Computed values

PbTaS2 (P6_3/mmc) / PET-MAD-S 1.6 (machine-learned potential) / cell volume per atom: 22 A^3/atom
CdHgZn2Se4 (P3m1), 1 + 1 superlattice / PBE / cell volume per atom: 27 A^3/atom
zinc-blende SiGe, (1,1) superlattice / PBEsol / cell volume per atom: 21 A^3/atom
AlGaS3 (Cc) / PBE / cell volume per atom: 23 A^3/atom
Mo2SSeTe2 (P3m1) / rev-vdW-DF2 / cell volume per atom: 22 A^3/atom
WNbTi2Zr2N6 (P3m1), (2,2) superlattice / PBEsol / cell volume per atom: 10 A^3/atom
HfTiV2C2N2 (P4/mmm), 2 + 2 superlattice / PET-OMat-S (machine-learned potential) / cell volume per atom: 10 A^3/atom
Zr2CN (P-6m2) / PBEsol / cell volume per atom: 12 A^3/atom
SnInAg2 (P2/m), (1,1) superlattice / PET-OMat-S (machine-learned potential) / cell volume per atom: 22 A^3/atom
antiperovskite Ti3InC (Pm-3m) / PBEsol / cell volume per atom: 15 A^3/atom
TiTaSiGe (Pmm2) / PET-OMat-S (machine-learned potential) / cell volume per atom: 16 A^3/atom
YGdO3 (P3m1) / PBEsol / cell volume per atom: 14 A^3/atom
TiGeO4 (Pmma), (2,2) superlattice / PET-MAD-S 1.6 (machine-learned potential) / cell volume per atom: 11 A^3/atom
anti-Ruddlesden–Popper Ca4As2O (I4/mmm) / r²SCAN / cell volume per atom: 23 A^3/atom
Nb3TaC2N2 (Pmm2), (2,2) superlattice / MACE-MPA-0 (machine-learned potential) / cell volume per atom: 11 A^3/atom
cubic NbKO3 / MACE-MPA-0 (machine-learned potential) / cell volume per atom: 13 A^3/atom [experimental value: NbKO3 (P4mm): volume 12.98 Å³/atom (diffraction)]
1T-HfSe2 / PBE+D3(BJ) / cell volume per atom: 24 A^3/atom
Co2Pd2GeSi3 (Pm) / SevenNet-0 (machine-learned potential) / cell volume per atom: 14 A^3/atom
Ga3PAs2 (I-4m2) / GFN1-xTB (tight binding) / cell volume per atom: 23 A^3/atom
PtFeB2 (Pmc2_1) / PET-OMat-S (machine-learned potential) / cell volume per atom: 9 A^3/atom
millerite-type NiSe / r²SCAN / cell volume per atom: 16 A^3/atom [experimental value: NiSe (P63/mmc): volume 15.51 Å³/atom (diffraction)]
wurtzite GaN (P6_3mc) / PBE / cell volume per atom: 12 A^3/atom [experimental value: volume 11.52 Å³/atom (diffraction)]
GaAlHgS4 (P2), (2,2) superlattice / PBEsol / cell volume per atom: 22 A^3/atom
ZrTi2VSi2Ge2 (Pmmm), 2 + 2 superlattice / PET-OMAD-S (machine-learned potential) / cell volume per atom: 15 A^3/atom
Zn2Cd2Se2TeS (P3m1), (2,2) superlattice / PBEsol / cell volume per atom: 26 A^3/atom
C15 Ni2Hf / PBE / cell volume per atom: 14 A^3/atom [experimental value: volume 13.72 Å³/atom (diffraction)]
ZrTiN2 (P-6m2), 1 + 1 superlattice / PET-OMat-S (machine-learned potential) / cell volume per atom: 11 A^3/atom
WMoN2 (P3m1), (2,2) superlattice / PET-OMat-S (machine-learned potential) / cell volume per atom: 10 A^3/atom
LuLa3 (Imm2) / PBEsol / cell volume per atom: 33 A^3/atom
InAl2As2Bi (P3m1) / PBEsol / cell volume per atom: 27 A^3/atom
CdHgZn2Te4 (P3m1), 1 + 1 superlattice / Stillinger-Weber (force field) / cell volume per atom: 31 A^3/atom
AlInSbAs (Pmm2) / PBE / cell volume per atom: 30 A^3/atom